Simulation summary

According to r²SCAN, the (10-10) surface of Fe1 K1 Mo2 O8 in #164 (14.8 Å film) has a conduction band minimum below the vacuum level of 4.82 eV.
According to SG4, an atomically thin sheet of Nb1 S8 Se2 W4 in #8 (2 layers) has an average DOS within approximately ±0.2 eV of the Fermi level of 0.261 states/eV per atom.
According to GGA-PBEsol, the (100) surface of Al2 Ca1 Te4 in #125 (12.0 Å film) has a calculated direct band gap of 1.674 eV.
According to r²SCAN, the (001) surface of TiNb2 in Cmcm (9.5 Å film) has an electron work function of 4.62 eV.
At the GGA-PBEsol level, the (100) surface of N1 Ni2 Si2 Sr1 in #139 (7.6 Å film) shows a specific surface energy of 1.55 J/m^2.
At the r2SCAN+SOC level, the (11-20) surface of CsTlTe in P3m1 (12.4 Å film) shows an E_vac − E_VBM of 3.79 eV.
According to HSE, Ba3 In2 O5 Te1 in #123 has a length of lattice vector a of 4.254 Å, a c of 11.98 Å, a density ρ of 6.504 g/cm^3, a mean nearest-neighbour distance of 2.436 Å and an average nearest-neighbor distance around Te (CN = 22) of 3.975 Å.
At the GGA-PBEsol level, Cu3 La2 Pd1 Sn4 in #21 shows an average DOS within approximately ±0.4 eV of the Fermi level of 0.442 states/eV per atom.
At the HSE level, the (010) surface of Cu1 La2 Mg4 Pt1 in #38 (10.8 Å film) shows an average DOS within approximately ±0.2 eV of the Fermi level of 0.532 states/eV per atom.
At the PET-MAD-S 1.6 (machine-learned potential) level, K2 Mg1 S1 Se3 Zr1 in #6 shows a bulk modulus B of 44 GPa.
At the r²SCAN level, the (110) surface of Mn1 Rh2 Zr1 in #225 (8.9 Å film) shows an average DOS within approximately ±0.2 eV of the Fermi level of 0.444 states/eV per atom, a spin polarization near the Fermi level of -15.78 % and a highest spin moment of any atom of 4.145 Bohr magnetons.
According to HSE, the point defect Al_{Si} (site 2 of 2) in C5 Nb2 Si2 Zr1 in #156 (1 in 8) has an average DOS within approximately ±0.4 eV of the Fermi level of 0.153 states/eV per atom.
According to GGA-PBEsol, the (10-10) surface of Cu1 Pt2 Si2 Sr1 in #164 (10.8 Å film) has a specific surface energy of 1.71 J/m^2.
At the r2SCAN+rVV10 level, the point defect Cd_{Cu} (site 1 of 2) in Al2 Cu2 Ir1 Ni1 Ti2 in #115 (1 in 8) shows a ΔE_sub of 1.33 eV.
According to HSE12s, the (11-20) surface of Ag1 In1 Sn1 in #160 (5.0 Å film) (remark: doubtful) has an average DOS within approximately ±0.2 eV of the Fermi level of 0.426 states/eV per atom.
According to r2SCAN+rVV10, the point defect Pd_{V} in tetragonal LaVO4 (1 in 6) has a total magnetic moment per cell of 1 Bohr magnetons and a highest spin moment of any atom of 0.343 Bohr magnetons.
According to GGA-PBEsol, the point defect Ca_{Sr} in Al4 Ga3 Mg1 Sr2 in #21 (1 in 6) has an average DOS within approximately ±0.4 eV of the Fermi level of 0.287 states/eV per atom.
According to LDA, the (10-10) surface of beta-Cr2N in #162 (16.3 Å film) (remark: doubtful: it includes the strain energy of another functional's geometry) has a specific surface energy of 3.12 J/m^2.
According to r²SCAN, the (110) surface of Al1 Co1 Hf1 Ru1 in #216 (4.3 Å film) has a mean nearest-neighbour distance of 2.501 Å, a vertical distance between the film's topmost and bottommost nuclei of 2.327 Å and a minimum interatomic distance of 2.468 Å.
According to GGA-PBEsol, the (001) surface of Sc3GeS2 in Immm (5.6 Å film) has a specific surface energy of 1.30 J/m^2.
According to CAM-B3LYP, the point defect Bi_{Ga} (site 1 of 2) in 2H epsilon-GaSe (1 in 16) has a calculated largest spacing between adjacent energy levels near the Fermi level of 3.763 eV and a calculated E_gap (HOMO-LUMO) of 3.763 eV. When undoped GaSe (layered bulk, P-6m2) is measured, the band gap is 2.1 eV (photoluminescence).
At the GGA-PBEsol level, Ga2 S2 Se3 in #8 shows an average volume per atom of 22.5 Å3/atom.
At the GGA-PBEsol level, a neutral Te-on-S antisite (site 2 of 3) in Pb2Cd2S3Te in Pm (32-atom cell) shows a calculated largest spacing between adjacent energy levels near the Fermi level of 0.699 eV and a calculated E_gap (HOMO-LUMO) of 0.699 eV.
According to TPSS, a neutral Mg vacancy (4-fold site) in Mg3CdSn2O8 in C2/m (28-atom cell) (remark: doubtful: the moment doesn't fit the electron count, so bands are partly filled on this k-mesh) has a total magnetic moment per cell of 1.042 Bohr magnetons and a highest spin moment of any atom of 0.277 Bohr magnetons.